Simulation summary

| crystal | symmetry | case | measured | method | remark | result |
|---|---|---|---|---|---|---|
| cristobalite-type BPO4 | I-4 | interstitial Cu | - | r2SCAN with HSE06 band edges | further charges may be stable | (+/-) charge transition level below the CBM 3.03 eV |
| MgZn2MnS4 | I-42m | - | - | r2SCAN + SOC | - | orbital moment per Mn atom (M ∥ a) 0.005 μB; m_orb(Mn) for M ∥ [0 1 0.56] 0.004 μB |
| intermetallic Fe2CuAl2 | R-3m | - | - | r2SCAN + SOC | - | magnetocrystalline anisotropy constant -0.012 MJ/m³; magneto-crystalline anisotropy energy E_MCA -0.0024 meV per magnetic atom |
| Mg2Rh5GaB2 | P4/mbm | holes | - | r2SCAN + SOC | The undoped crystal's own electrons and holes change the coefficient by 10 μV/K or more up to 10²¹ per cm³ at 300 K, up to 10²¹ at 600 K and up to 10²¹ at 900 K, and the second set's often at heavier doping and lower temperature too. Those values hang on the overlap, and on giving electrons and holes the same relaxation time. r2SCAN can close a real gap | thermopower at 300 K for a doping level of 1e+21 cm⁻³ 9 uV/K |
| scandium iridium palladium silicide Sc2IrPd3Si4 | P-4m2 | 193Ir Mössbauer spectrum | - | r²SCAN | - | quadrupolar splitting for Ir -1.01 mm/s; EFG V_zz (Ir) -6.53 ×10²¹ V/m²; iridium electric field gradient (EFG) asymmetry parameter 0.00 |
| barium iridium oxide Ba3IrO7 | P4/mbm | - | - | r²SCAN | - | Curie temperature 22 K; mean-field ordering temperature 27 K; Curie–Weiss temperature 27 K; energy span of the magnon dispersion 28 meV |
| intermetallic Zr5Al4 | P63/mcm | neutral zirconium vacancy (V_Zr), Wyckoff 4d, x = 1/3, y = 2/3, z = 0, zirconium-rich growth | - | r²SCAN | ends as Al on Zr's site, 4.9 Å from a vacancy of Al | ΔM_net 0.0 μB |
| MgGeN2 | Cm | - | - | r²SCAN | - | single-axis rms displacement u_rms (Mg, 0 K) 0.049 Å; single-axis rms displacement u_rms (Ge, 0 K) 0.033 Å; single-axis rms displacement u_rms (N, 0 K) 0.050 Å |
| intermetallic CaMgIr2Ga2 | P-3m1 | - | - | r²SCAN | - | EFG V_zz (Ir) 0.38 ×10²¹ V/m²; iridium electric field gradient (EFG) asymmetry parameter 0.00; absolute value of the nuclear quadrupole coupling constant of iridium 7.49 MHz; highest nuclear quadrupole resonance frequency of iridium 3.74 MHz |
| B-Ta2O5 | C2/c | interstitial iron atom (Fe_i), optimal growth conditions for forming the defect | - | r2SCAN with HSE06 band edges | further charges may be stable | formation energy (charge +4, Fermi level at VBM) -9.66 eV; formation energy (charge +3, Fermi level at VBM) -8.53 eV; formation energy (charge +1, Fermi level at VBM) -2.02 eV; formation energy (charge 0, Fermi level at VBM) 2.14 eV |
| double perovskite Ba2TmNbO6 | - | magnesium dopant on a thulium site (Mg_Tm) | - | r2SCAN with HSE06 band edges | further charges may be stable | number of unpaired electrons outside 4f shells in charge state 0 1 |
| intermetallic Y3Mg3Ir2Zn | P-62m | - | - | r²SCAN | - | EFG V_zz (Ir) 15.0 ×10²¹ V/m²; iridium electric field gradient (EFG) asymmetry parameter 0.00; absolute value of the nuclear quadrupole coupling constant of iridium 295 MHz; highest nuclear quadrupole resonance frequency of iridium 148 MHz |
| Na2HfSi2O7 | P-1 | silicon on the hafnium site (Si_Hf), optimal growth conditions for forming the defect | - | r2SCAN with HSE06 band edges | further charges may be stable | formation energy ΔE_f with the Fermi level at the center of the bandgap 1.79 eV |
| Ba3Sn2O7 | I4/mmm | Cl on O's site, site 4e at 0 0 0.31, in the growth that favours it most | - | r2SCAN with HSE06 band edges | further charges may be stable | formation energy (charge +1, Fermi level at VBM) -1.26 eV; formation energy (charge 0, Fermi level at VBM) 2.26 eV |
| amorphous HfO2 | - | Ba on Hf's site, mean over sites | - | HSE | this method missed its lab check; a learned potential made the glass; only 1 of 5 sites gave a value | E_t − E_V, vertical transition -1 → 0 -0.23 eV; vertical (Franck–Condon) -1 → 0 transition level below the CBM 5.78 eV |
| barium gallium nitride Ba3Ga2N4 | Pnna | conduction electrons | - | r2SCAN + SOC | - | thermopower at 600 K for a doping level of 1e+21 cm⁻³ -19 uV/K |
| yttrium platinum zinc germanide YPtZnGe2 | I-4m2 | - | - | r²SCAN | - | germanium electric field gradient (EFG) asymmetry parameter 0.05 |
| intermetallic BaSr2Au2 | P4/mbm | 197Au Mössbauer spectrum | - | r²SCAN | - | quadrupolar splitting for Au 1.62 mm/s; EFG V_zz (Au) 14.7 ×10²¹ V/m²; gold electric field gradient (EFG) asymmetry parameter 0.48 |
| Cs2K2Au2O | C2/m | 197Au Mössbauer spectrum | - | r²SCAN | - | quadrupolar splitting for Au 0.15 mm/s; EFG V_zz (Au) 1.25 ×10²¹ V/m²; gold electric field gradient (EFG) asymmetry parameter 0.97 |
| intermetallic Ba2MgPtAu | P4/nmm | - | - | r²SCAN | - | EFG V_zz (Pt) 6.64 ×10²¹ V/m²; platinum electric field gradient (EFG) asymmetry parameter 0.00; EFG V_zz (Au) -4.98 ×10²¹ V/m²; gold electric field gradient (EFG) asymmetry parameter 0.00; absolute value of the nuclear quadrupole coupling constant of gold 65.9 MHz; highest nuclear quadrupole resonance frequency of gold 32.9 MHz |
| Rb3NaMn2Br9 | P-3m1 | - | - | r²SCAN | - | Curie temperature 239 K; magnon stiffness constant D 146 meV Å²; micromagnetic exchange stiffness 1.1 pJ/m |
| AgMnO4 | P21/c | Cd on Ag's site, in equilibrium with the phases into which the crystal would decompose | - | r2SCAN with HSE06 band edges | further charges may be stable | formation energy (charge +1, Fermi level at VBM) -0.25 eV |
| calcium gallium antimonide Ca6GaSb2 | P-62m | - | - | r²SCAN | - | energy span of the magnon dispersion 508 meV |
| barium titanium oxide BaTi2O5 | C2/m | - | BaTi2O5 (C2): band gap = 3.4 eV (single crystal, optical absorption edge) | GW (G0W0@r2SCAN) | - | calculated energy band gap 3.47 eV |